Simulation summary

In experiments on TiBr3 (R-3), the volume is 28.21 Å³/atom (diffraction).
Q: What does r2SCAN+rVV10 give for TiBr$_{3}$ [#167]?
A: The volume is 26 Å³ per atom.

Q: What does PBE give for GaVO$_{3}$ [#161]?
A: The density is 5.48 g/cm³, the energy above competing phases is 92 meV/atom, the cohesive energy is 5.43 eV/atom and the states at Fermi level is 0.53 per eV per atom.

Experiment gives MoB2 (R-3m) a density of 7.12 g/cm³ (rhomb).
Task: estimate the PBEsol result for β-MoB2 [R-3m].
Answer: density 7.23 g/cm³ and states at Fermi level 0.32 per eV per atom

Q: What does r2SCAN give for CaCuO$_{2}$ [#65]?
A: The net moment is 0.0 μB per atom.

Task: estimate the r2SCAN result for MnNi$_{3}$C [#221].
Answer: energy of formation 0.0 eV per atom

Q: What does r2SCAN give for ThMnB$_{4}$ [#65]?
A: The energy of formation is -0.6 eV per atom.

Q: What does r2SCAN give for LiAu$_{2}$ [#62]?
A: The density is 13.52 g/cm³, the cohesive energy is 3.17 eV/atom and the states at Fermi level is 0.24 per eV per atom.

Q: What does r2SCAN+U give for CrTiCl3F3 [C2/c]?
A: The largest atomic moment is 2.48 μB, the magnetisation is 0.27 T and the lead of parallel spins over the best other order is 6.1 meV per magnetic atom.

Q: What does r2SCAN give for He$_{2}$NiMoF$_{6}$ [#225]?
A: The largest atomic moment is 1.74 μB, the magnetisation is 0.38 T and the lead of parallel spins over the best other order is 2.6 meV per magnetic atom.

Task: estimate the r2SCAN result for BaLaNbVO$_{6}$ [#49].
Answer: energy of formation -3.2 eV per atom

Q: What does r2SCAN+U+rVV10 give for Rb$_{2}$LiMoCl$_{6}$ [#225]?
A: The largest atomic moment is 2.14 μB, the magnetisation is 0.00 T and the lead of parallel spins over the best other order is -4 meV per magnetic atom.

Task: estimate the r2SCAN result for NaCo3CrS5 [R-3m].
Answer: computed least direct gap 0.65 eV

Task: estimate the r2SCAN+rVV10 result for Tl$_{2}$BaPbTe$_{4}$ [#121].
Answer: density 7.60 g/cm³, energy above competing phases 91 meV/atom, cohesive energy 3.21 eV/atom and states at Fermi level 0.41 per eV per atom

Task: estimate the r2SCAN result for Ba$_{2}$FeOsO$_{6}$ [#166].
Answer: largest atomic moment 3.82 μB and magnetisation 0.00 T

Task: estimate the r2SCAN+rVV10 result for FeTeI [#31].
Answer: volume 34 Å³ per atom

Q: What does r2SCAN+U give for Zn2MnWO6 [R3]?
A: The largest atomic moment is 4.11 μB, the magnetisation is 0.00 T and the lead of parallel spins over the best other order is -2 meV per magnetic atom.

Q: What does r2SCAN+U give for Rb$_{3}$Ni$_{3}$PtO$_{8}$ [#12] (remark: the magnetic order is undecided)?
A: The net moment is 0.2 μB per atom.

Q: What does r2SCAN give for LiZnSb [#216]?
A: The bulk modulus is 47 GPa.

Q: What does r2SCAN+rVV10 give for Rb$_{2}$PtI$_{4}$ [#123]?
A: The density is 4.72 g/cm³, the energy above competing phases is 46 meV/atom and the cohesive energy is 2.97 eV/atom.

Task: estimate the r2SCAN+rVV10 result for Tl$_{2}$Hg$_{3}$Ge$_{2}$Te$_{8}$ [#16].
Answer: density 7.22 g/cm³, energy above competing phases 27 meV/atom and cohesive energy 2.50 eV/atom

Task: estimate the r2SCAN+U result for RbFePdF$_{6}$ [#129].
Answer: largest atomic moment 3.95 μB and magnetisation 0.25 T

When Rb2MnCl6 (Fm-3m) is measured, the volume is 26.45 Å³/atom (diffraction).
Task: estimate the PBE result for Rb2MnCl6 [P-3m1].
Answer: volume 30 Å³ per atom

Task: estimate the r2SCAN result for UPtAs [P63mc].
Answer: energy given off in reacting with ice 1.93 eV per molecule

Q: What does PBE give for Nb3C7 [Pmmm]?
A: The energy of formation is -0.1 eV per atom.

Task: estimate the r2SCAN+U result for Dy2MnSbO7 [Imma] (remark: 4f moments left out; the magnetic order is undecided).
Answer: net moment 0.0 μB per atom

Q: What does PBEsol give for KCu$_{2}$S$_{2}$ [#139]?
A: The volume is 18 Å³ per atom.

Q: What does r2SCAN give for CsCoFeO4 [P31c]?
A: The computed band gap is 1.2 eV.

Q: What does r2SCAN give for Gd$_{2}$Ir$_{7}$ [#166]?
A: The energy of formation is -0.5 eV per atom.

Task: estimate the r2SCAN+rVV10 result for Cu$_{2}$Zn$_{2}$Al$_{4}$Te$_{9}$ [#5].
Answer: energy of formation -0.5 eV per atom

Task: estimate the r2SCAN result for PaAl$_{4}$ [#74].
Answer: net moment 0.0 μB per atom

Q: What does r2SCAN give for BaMnSnP2 [Cmcm]?
A: The largest atomic moment is 3.74 μB, the magnetisation is 0.00 T, the size of the spin polarisation at Fermi level is 0.0 % and the lead of parallel spins over the best other order is -480 meV per magnetic atom.

Task: estimate the r2SCAN result for MnFeSe$_{2}$ [#122].
Answer: energy of formation -0.6 eV per atom